Simulation summary

According to rMS-RPBEl, Fe1 Ir1 Pt6 in I4/mmm (biaxially strained by +2% in the (001) plane) has a magnetization M of 0.6 Bohr magnetons per atom. According to optB88-vdW, Ga2 Mn1 in P4/mmm has a DOS within ~0.2 eV of E_F of 0.459 states/eV per atom, a mean carrier speed at the Fermi energy of 4.390 10⁵ m/s, a spin polarisation in the vicinity of the Fermi level of -10.90 % and a maximum local spin moment of 1.707 μB. According to rigid-ion Morse (force field), orthorhombic CaZrO3 in Pnma (uniaxial strain ε = -1.6% along [010]) has a ΔE vs. the undeformed cell of 3.404 meV/atom and a uniaxial normal stress (compression negative) of -5.343 GPa. At the PBEsol+DMFT level, Co4 Cu1 in I4/m shows a highest long-lived on-site d-electron moment in the paramagnetic (PM) phase of 0.831 μB, an instantaneous d-shell moment (maximum over sites) of 1.614 μB and a m*/m_band of 2.363. At the GGA-PBEsol level, C4 Co1 Li3 in Immm shows a heat of formation of 0.2 eV per atom. At the r²SCAN level, wurtzite-derived Mg2SbN3 in Cmc21 shows an incompressibility of 127 GPa. According to GW (G0W0 from r2SCAN), Ag1 B1 Cd1 Hg1 Se4 in I-4 (uniaxial strain ε = +1% along [100]) has a calculated smallest valence-to-conduction band gap at the same k-point of 0.783 eV. At the v2-sregTM level, Co5 Cu4 Ni1 in P3m1 shows a DOS within ~0.2 eV of E_F of 0.751 states/eV per atom, a spin polarisation in the vicinity of the Fermi level of -57.82 % and a maximum local spin moment of 1.683 μB. According to HISS, Ge4 Hf1 V6 Zr1 in Amm2 (biaxially strained by +1.2% in the (001) plane) (remark: doubtful: the average over energy may be far from the value at the Fermi level itself, and can even change the other way) has a DOS within ~0.4 eV of E_F of 0.265 states/eV per atom. At the RPA@r2SCAN level, F1 H1 Mg1 in I41md shows a total energy with respect to the Pmn21-ordered phase of -7.035 meV/atom. At the PET-OMAD-S+D3(BJ) (machine-learned potential) level, Ba2PbWO6 in C2/m shows a softest optical mode frequency at q = 0 (negative if unstable) of 75.98 cm⁻¹. According to MACE-MPA-0 (machine-learned potential), Ca1 Mg1 O2 in Pmmn has a heat of formation of -2.9 eV per atom. According to GGA-PBEsol, CsGaTe2 in Ama2 has a hole effective mass (harmonic mean over directions) of 0.571 m0. At the r²SCAN level, Al1 In4 N4 Sb1 in R3m (biaxially strained by +1% in the (0001) plane) shows an ε_zz (z normal to the (0001) plane) of -0.872 %. At the r²SCAN level, KLiZn3O4 in Cm (+1.5% biaxial strain in the (001) plane, other dimensions held) shows a hole effective mass (harmonic mean over directions) of 1.034 m0, a ΔE vs. the undeformed cell of 3.183 meV/atom and an average of the two in-plane principal stresses (tension taken as positive) of 3.030 GPa. According to rVV10, Ge1 S2 in P42/nmc (pressure: 3 GPa) has a volume of 21 Å^3/atom. As measured, Ge1 S2 (I-42d) at ambient pressure has a volume of 22.88 Å³/atom (diffraction). According to PET-OMAD-S (machine-learned potential), Al1 Cu2 Ga1 Se4 in I-4 has a heat of formation of -0.5 eV per atom. According to HSE, Cd2Zn4S5Se in P3m1 has a calculated smallest valence-to-conduction band gap at the same k-point of 1.653 eV. At the DFT-LDA level, C2 Ge1 Pb1 in P3m1 shows a volume of 15 Å^3/atom. According to r2SCAN+D3(BJ), β-TeO2 in Pbca has a volume of 15 Å^3/atom. Experiment gives TeO2 (Pbca) a volume of 15.36 Å³/atom (diffraction). At the optB88-vdW level, Fe1 S6 V2 in C2/m (uniaxial strain ε = +2% along [010]) shows a DOS within ~0.2 eV of E_F of 0.412 states/eV per atom. According to GGA-PBEsol, C4 Cr2 Nb1 Ta1 in R3m (R3m configuration, 20% heteroatomic pairs) has a magnetization M of 0.3 Bohr magnetons per atom. At the GGA-PBEsol level, CaC2 in I4/mmm (-1.2% biaxial strain in the (110) plane) shows a softest optical mode frequency at q = 0 (negative if unstable) of 220.8 cm⁻¹, a relative permittivity ε_r (electronic contribution, averaged over directions) of 4.264 and a n_∞ (orientational average) of 2.065. In the lab, unstrained CaC2 (I4/mmm) shows a refractive index of 1.75. At the PET-OMat-S (machine-learned potential) level, Ag4 Mg1 Ni1 S8 Si2 in Amm2 shows a softest optical mode frequency at q = 0 (negative if unstable) of 38.65 cm⁻¹. At the GGA-PBEsol level, Mg2 Pb3 S2 Se3 in Imm2 shows a volume of 24 Å^3/atom. At the r²SCAN level, C1 N5 Zr6 in C2/m (uniaxial strain ε = -2% along [010]) shows a DOS within ~0.4 eV of E_F of 0.271 states/eV per atom, a ΔE vs. the undeformed cell of 6.367 meV/atom and a uniaxial normal stress (compression negative) of -8.271 GPa. According to HSE, ordered In0.25Ga0.75N in R3m has a calculated smallest valence-to-conduction band gap at the same k-point of 1.706 eV. In experiments on In0.25Ga0.75N (alloy, P63mc), the band gap is 2.55 eV (film, 105 nm, 295 K, optical transmission). According to GGA-PBEsol, FePt2Ni in Pmmm has a heat of formation of -0.2 eV per atom. According to PET-OMat-S (machine-learned potential), Co5 Ni1 Ru2 in I4/mmm has an incompressibility of 147 GPa. At the GGA-PBEsol level, Cu2 Se3 Si1 in Cc (remark: doubtful: it relaxed to a cell whose proportions differ from the given one's by over 8%) shows a heat of formation of -0.3 eV per atom. According to vdW-DF-cx, Bi2 Na2 O2 S1 Se1 in Cmm2 (Cmm2 ordered phase) (remark: doubtful: it includes the strain energy of another functional's geometry) has a heat of formation of -1.0 eV per atom. According to GGA-PBEsol, C1 N1 V1 W1 in P3m1 (uniaxial strain ε = +1.6% along [1-100]) has a DOS within ~0.2 eV of E_F of 0.546 states/eV per atom, a ΔE vs. the undeformed cell of 3.034 meV/atom and a uniaxial normal stress (compression negative) of 6.233 GPa.